r2SCAN+U gives TlRbTe (space group Pnma) a K0 of 15 GPa. DFT (r2SCAN) gives Ir2NiSc4 (space group R-3m) a K0 of 126 GPa. r2SCAN+rVV10 gives CsCl-type TlCa (space group Pm-3m) a K0 of 39 GPa. r2SCAN+rVV10 predicts that MoCaSr2O6 (space group P21/c) has a K0 of 130 GPa. DFT (r2SCAN) predicts that ZrAuIn (space group P-62m) has a K0 of 124 GPa. DFT (r2SCAN) predicts that AlAu6Mg8 (space group R-3) has a K0 of 78 GPa. DFT (r2SCAN) predicts that IrMn3Hf2 (space group P63/mmc) has a K0 of 130 GPa. DFT (r2SCAN) predicts that ZrSc4Y (space group Amm2) has a K0 of 57 GPa. r2SCAN+rVV10 gives BiSn2Ba2 (space group P4/mbm) a K0 of 36 GPa. DFT (r2SCAN) predicts that Sc2SrO4 (space group Fd-3m) has a K0 of 138 GPa. DFT (r2SCAN) predicts that Rh4Mn (space group I4/m) has a K0 of 229 GPa. r2SCAN+D4 gives SiSe (space group Cmc21) a K0 of 28 GPa. r2SCAN+U predicts that ScV2O6 (space group P21/c) has a K0 of 173 GPa. DFT (r2SCAN) predicts that Sc4C3 (space group I-43d) has a K0 of 118 GPa. As measured, Sc4C3 (I-43d) has a bulk modulus of 157 GPa. r2SCAN+rVV10 predicts that Zn2TeSe (space group R3m) has a K0 of 59 GPa. r2SCAN+rVV10 predicts that Al2Zn3Te6 (space group C2) has a K0 of 41 GPa.